Crystal, Space group, System, Functional, Remark, Result, experimental value
HfMo2Se2Te4, P-6m2, -, DFT-r2SCAN, doubtful: it includes the strain energy of another functional's geometry, formation energy from the elements -0.6 eV/atom, -
CaTl2I4, C2/m, -, DFT-PBEsol, without LO-TO splitting, top zone-centre optical mode 179 cm^-1, -
V3Rh5, Amm2, -, DFT-r2SCAN, -, volume 13 Å3/atom, -
HfNbMo2, Pm, -, PET-OMat-S (machine-learned potential), -, volume 18 Å3/atom, -
Al3CoTi2, R-3m, at a pressure of 2 GPa, DFT (LDA), -, volume 14 Å3/atom, -
strontium metaniobate, C2/m, -, DFT-PBEsol, -, volume 15 Å3/atom, SrNb2O6 (P21/c): volume = 13.18 Å³/atom (diffraction)
Al2InNSb2, Cm, in the unit cell of InGa2NSb2, DFT-PBEsol, -, frequency of the lowest Γ-point optical mode (negative values denote imaginary frequencies) 44.06 cm^-1, -
Nb2TaMo3, Cmm2, -, PET-OMAD-S (machine-learned potential), -, Hill shear modulus 59.23 GPa; aggregate Young's modulus Y (VRH) 161.8 GPa; ν (Hill average) 0.366; longitudinal wave velocity of the polycrystalline aggregate 5.031 km/s; aggregate shear-wave velocity VS 2.315 km/s; ΘD (elastic) 305.7 K, -
iron monosilicide, P6/mmm, -, HISS, doubtful; without LO-TO splitting, top zone-centre optical mode 435 cm^-1, "FeSi (cubic B20, P213): highest zone-centre phonon = 436 cm⁻¹ (Raman scattering)"
Ag2Na2Se4Ti, C222, -, MACE-MPA-0 (machine-learned potential), -, volume 27 Å3/atom, -
Cd2Hg2MgTe5, Imm2, -, DFT-PBEsol, -, frequency of the lowest Γ-point optical mode (negative values denote imaginary frequencies) 20.10 cm^-1; directionally averaged lattice thermal conductivity at 300 K without isotope scattering 1.345 W m⁻¹ K⁻¹, -
Bi4Br3ClSe4, Cm, -, DFT (LDA), -, conduction-band effective mass 0.39 m_0, -
HgCd3Te4, Pmm2, -, DFT-PBEsol, -, volume 34 Å3/atom, -
Cl4SSc4Se3, Fmm2, biaxially strained by +1% in the (001) plane, r2SCAN+D3(BJ), -, frequency of the lowest Γ-point optical mode (negative values denote imaginary frequencies) 84.13 cm^-1, -
MgTe3Zn2, P-4m2, -, GW (G₀W₀@r2SCAN), -, calculated smallest direct gap 2.768 eV, -
ordered In0.25Al0.75N, P3m1, at a pressure of 4 GPa, DFT-PBEsol, without LO-TO splitting, top zone-centre optical mode 827 cm^-1, -
CaYAsS, R3m, -, PET-OMat-S (machine-learned potential), -, frequency of the lowest Γ-point optical mode (negative values denote imaginary frequencies) 129.9 cm^-1; mean κ_lat (T = 300 K) 6.115 W m⁻¹ K⁻¹; phonon thermal conductivity perpendicular to the c-axis at 300 K 6.736 W m⁻¹ K⁻¹; c-axis lattice thermal conductivity at 300 K 4.873 W m⁻¹ K⁻¹; directionally averaged lattice thermal conductivity at 300 K without isotope scattering 6.187 W m⁻¹ K⁻¹, -
nickel(II) oxide, Cmcm, -, SCAN+rVV10, -, net magnetic moment μ 0.0 μ_B/atom, -
ordered ZnS0.6Te0.4, C2, +1.5% strain applied along the [010] axis, PET-OMat-S (machine-learned potential), -, frequency of the lowest Γ-point optical mode (negative values denote imaginary frequencies) 68.99 cm^-1, -
Ga3Pd2, P-3m1, -, SG4, -, electronic DOS in a window of about ±0.2 eV centered on the Fermi energy 0.289 states/eV per atom, -
Au2BaGaGe, I-4m2, -, DFT-r2SCAN, -, bulk resistivity at room temperature 27 micro-ohm cm, -
I2RbTl, R3m, -, DD-r2SCANH, -, calculated energy gap 4.7 eV, -
Ag3Ga, Pm-3m, biaxially strained by -1.6% in the (111) plane, DFT-HSE06, without LO-TO splitting, top zone-centre optical mode 171 cm^-1, -
GaNTi2, R-3m, sheared by +0.75% between the [1-100] and [0001] axes, DFT-PBEsol, -, frequency of the lowest Γ-point optical mode (negative values denote imaginary frequencies) 130.8 cm^-1, -